Computed values

Formula & Symmetry & Case & experiment & Theory & Remark & Result \\
\hline
Ni4Y2MgSi3 & #115 & - & - & HSE12 & - & DOS near EF (about ±0.2 eV) 0.319 states/eV per atom \\
AlPtMg2 & #194 & - & - & HISS & - & computed band gap 0.00 eV \\
WTl6O12 & #148 & +4.5% shear, axes [11-20] and [0001] & - & r²SCAN & - & median of the optical transition energies 4.618 eV; E_strain 4.280 meV atom⁻¹; shearing stress 2.221 GPa \\
In2TeS & #46 & under biaxial strain of +1.2% in the (001) plane & - & PBEsol & - & computed band gap 0.00 eV \\
SnTiSe4 & P-42c & - & - & r²SCAN & - & volume per atom 30.1 A^3/atom \\
CdAg2CsF5 & #71 & - & - & LDA & doubtful & mh* (harmonic average over directions) 2.463 m_e \\
Co6MoTa & #107 & - & - & r²SCAN & - & ΔHf 0.08 eV/atom \\
Hg2Cd2MgTe5 & #119 & +2% uniaxial deformation along [001] & - & HSE06 & - & lattice constant a 4.596 Å; unit cell dimension c 33.30 Å; density 6.083 g/cm³; ⟨dNN⟩ 2.832 Å; shortest Te–neighbor distance in the first coordination shell 2.805 Å; longest Te bond length in the first coordination shell 2.850 Å \\
C12Cl8N4S2 & #12 & - & - & HISS+SOC & - & computed minimum direct band gap 1.424 eV \\
Y4AsSb2Se & #74 & Imma chemical order, 46% hetero-pairs & - & PET-OMat-S (machine-learned potential) & - & volume per atom 27.1 A^3/atom \\
FeMn & Pm-3m & - & - & BEEF-vdW & - & volume per atom 11.2 A^3/atom \\
Ru2As3P & #6 & under biaxial strain of -1.2% in the (001) plane & - & r²SCAN0 & - & computed band gap 1.74 eV \\
Pd2PtLi & #123 & - & - & PBEsol & - & min. optical phonon freq. at Γ (imag. as negative) 131.4 cm^-1 \\
TiMgGe2O7 & #5 & - & - & PBEsol & - & mh* (harmonic average over directions) 1.496 m_e \\
Ti3HfO8 & #71 & - & - & HSE06 & - & electron band mass 1.00 m_e \\
Pb2Nb3Ti3 & #155 & - & - & revTPSS & - & magnetic moment per atom 0.11 μB per atom \\
NaCsI2O6 & #6 & - & - & PBEsol & - & volume per atom 18.2 A^3/atom \\
K3Mg2F7 & I4/mmm & - & - & TM & - & electron band mass 0.61 m_e \\
SiH8 & #119 & - & - & GW (G0W0@r²SCAN) & - & computed minimum direct band gap 11.59 eV \\
MoW3O12 & #107 & [100] axis strained by +2.4%, remaining dimensions unchanged & - & GW (G0W0@r²SCAN) & doubtful & k at 589 nm 0.316 \\
Ta2HfC & #65 & [100] axis strained by +3%, remaining dimensions unchanged & - & PBEsol & - & DOS near EF (about ±0.2 eV) 0.529 states/eV per atom; ⟨vF⟩ 4.055 10⁵ m/s; E_strain 15.20 meV atom⁻¹; uniaxial stress (tension positive) 10.17 GPa \\
NbCo4Ge3 & I4/mmm & - & - & r²SCAN & doubtful: it relaxed to a cell whose proportions differ from the given one's by over 8% & computed band gap 0.00 eV \\
CBr4 & #121 & at 3 GPa & CBr4 (C2/c) at ambient pressure: volume = 31.88 Å³/atom (diffraction) & rVV10 & - & volume per atom 24.5 A^3/atom \\
Au7Pd2In2 & C2/m & - & - & r²SCAN & - & density 14.61 g/cm³; ⟨dNN⟩ 2.755 Å; lattice constant a 8.869 Å; unit cell dimension b 9.834 Å; unit cell dimension c 5.361 Å; conventional-cell β 117.7 degrees \\